Simulation summary

When AgPdF4 in C2/c is calculated with r2SCAN shifted to the HSE06 gap, the refractive index at long wavelengths is 2.14, the electronic permittivity is 4.57, the refractive index at 589 nm is 2.88, the birefringence at long wavelengths is 0.210, the birefringence at 589 nm is 0.651 and the onset of direct absorption at 1 per μm is 2.12 eV.
We ran DFT-r2SCAN on calcium carbonate in P321 and found that its gap slope with pressure is 24.8 meV/GPa, its calculated gap slope with log volume is -2.00 eV, its calculated least direct gap slope with log volume is -0.88 eV and its hydrostatic bulk modulus is 80.5 GPa. When CaCO3 (calcite, R-3c) is measured, the bulk modulus is 71 GPa.
When NaV2Br8 in C2/m is calculated with r2SCAN+U+rVV10, the volume is 33 Å³ per atom.
When RbKFe2Br8 in P-1 is calculated with r2SCAN+U+rVV10, the largest spin moment within a sphere is 3.89 μB.
When BaLa4S5 in C2/m is calculated with r2SCAN+rVV10, the field gradient Vzz (Ba) is 3.16 ×10²¹ V/m², the field gradient's asymmetry (Ba) is 0.27, the quadrupole coupling size (Ba) is 18.0 MHz and the highest NQR line (Ba) is 9.11 MHz.
When BaErCuSe3 in Cmcm is calculated with r2SCAN+rVV10, the volume is 25 Å³ per atom.
We ran r2SCAN+U+rVV10 on CsTiSn2Cl8 in P-1 and found that its electron mass within layers is 16 m_e, its electron density of states mass is 6.4 m_e, its effective density of conduction states at 300 K is 4e+20 per cm³, its distance to the next conduction band of its spin is 0.01 eV, its distance to the conduction bottom of the other spin is 0.57 eV and its hole mass is 5.6 m_e.
We ran DFT-r2SCAN on Ni13Pd2 in P-1 and found that its bulk modulus is 201 GPa.
We ran DFT-r2SCAN on NbPdCu in I4mm and found that its unscreened plasma energy of free electrons is 5.95 eV, its least unscreened plasma energy over polarisations is 5.18 eV, its lowest plasmon is 12.19 eV, its plasmonic quality −ε1/ε2 at 633 nm is 0.63, its sunlight absorbed by an opaque piece is 32 % and its daylight through a 10 nm film is 24 %.
When AcIBr2 in Cmcm is calculated with r2SCAN+rVV10, the electrons per atom (filled shells, Ac 6d) is 1.7, the electrons per atom (filled shells, Ac 5f) is 0.4, the band centre from the valence band top (filled shells, Ac 5f) is -2.04 eV, the electrons per atom (filled shells, I 5p) is 5.3, the band centre from the valence band top (filled shells, I 5p) is -1.17 eV and the electrons per atom (filled shells, Br 4p) is 5.3.
We ran DFT-r2SCAN on VCo5Pt6 in Immm and found that its nearest neighbours (Co–Pt) is 2.65 Å, its nearest neighbours (V–Pt) is 2.65 Å and its nearest neighbours (Co–Co) is 2.66 Å.
When ZrTaSn in I4/mmm is calculated with DFT-r2SCAN, the interband ε2 (0.5 eV) is 42, the interband ε2 (0.75 eV) is 39, the interband ε2 (1 eV) is 31, the interband ε2 (1.25 eV) is 26, the interband ε2 (1.5 eV) is 25 and the interband ε2 (2 eV) is 20.
When B-type dieuropium trioxide is calculated with DFT-r2SCAN, the volume is 15 Å³ per atom. Experimentally, Eu2O3 (Ia-3) has a volume of 16.05 Å³/atom (diffraction).
When RbIn3Br6 in P21/c is calculated with r2SCAN+rVV10, the formation energy is -1.1 eV per atom.
When Zr2CuZn3 in P63/mmc is calculated with DFT-r2SCAN, the nearest neighbours (Cu–Zn) is 2.57 Å and the nearest neighbours (Zr–Zn) is 3.00 Å.
When SrAgAuSn2 in I-4m2 is calculated with DFT-r2SCAN, the absorption of a small sphere in water (400 to 700 nm) is 15 μm²/μm³ and the absorption of a small sphere in water (700 to 1350 nm) is 10 μm²/μm³.